Relaxed structures from a DFT study of interstitial Co in SiC (F-43m)

They can include metastable forms and reference structures, such as a clean host or a free molecule. Learned potentials proposed many of the starting structures, and made any amorphous part.

A periodic cell (C36CoSi36, charge +2, atomic moments summing to 1 μB), relaxed in r2SCAN with forces of up to 0.12 eV/Å left:
73
Lattice="0 -4.3567 8.7134 8.7134 0 4.3567 -4.3567 8.7134 0" pbc="T T T"
C 1.098 1.097 1.086
C -1.098 3.258 1.079
Si 2.174 0.005 2.18
Si -0.002 2.173 2.168
Si -2.179 4.334 2.184
Si 2.151 4.322 2.161
Si 0.016 6.522 2.188
C 1.086 -1.091 3.245
C -1.082 1.071 3.239
C 3.267 1.083 3.257
C 1.083 3.25 3.253
C -1.091 5.434 3.256
C 3.23 5.416 3.267
C 1.091 7.619 3.262
Si 0.001 -0.01 4.338
Si 4.353 -0.005 4.345
Si 2.183 2.168 4.338
Si 0.014 4.35 4.33
Si 4.347 4.339 4.35
Si -2.176 6.547 4.325
Si 8.656 0.048 4.396
Si 6.52 2.168 4.357
Si 2.163 6.532 4.352
C 3.27 -1.1 5.428
C 1.099 1.07 5.421
C 5.439 1.079 5.437
C -1.072 3.266 5.423
C 3.258 3.257 5.432
C 1.084 5.433 5.433
C -3.281 5.468 5.406
C 3.259 7.612 5.438
C 5.427 5.417 5.462
Si -0.002 -2.186 6.522
Si 2.181 -0.023 6.514
Si 6.525 -0.012 6.519
Si 0.084 2.164 6.52
Si 4.343 2.164 6.514
Si 2.182 4.353 6.518
Si -2.133 4.503 6.472
Si 0.013 6.538 6.509
Si 4.346 6.532 6.536
Co -2.393 2.25 6.696
C 1.094 -1.108 7.607
C 5.451 -1.1 7.608
C -1.046 1.052 7.621
C 3.261 1.077 7.61
C 1.091 3.269 7.612
C 5.429 3.257 7.606
C 3.264 5.434 7.609
C -1.065 5.471 7.624
C -3.278 3.422 7.676
Si 6.526 2.157 8.61
Si 2.178 -2.182 8.704
Si 6.529 -2.201 8.691
Si 0.017 -0.047 8.708
Si 4.333 -0.048 8.668
Si 2.156 2.159 8.684
Si 0.005 4.354 8.702
Si 4.353 4.352 8.694
Si -2.104 2.088 8.873
C 5.434 1.036 9.738
C 5.442 -3.273 9.791
C 3.264 -1.096 9.796
C 7.629 -1.111 9.775
C 1.078 1.076 9.786
C -1.074 3.277 9.821
C 3.234 3.274 9.774
Si 4.169 2.063 10.777
Si 4.346 -2.198 10.878
Si 6.529 -0.116 10.871
Si 2.16 4.358 10.887
C 7.606 -3.26 11.964
C 5.431 -1.106 11.976
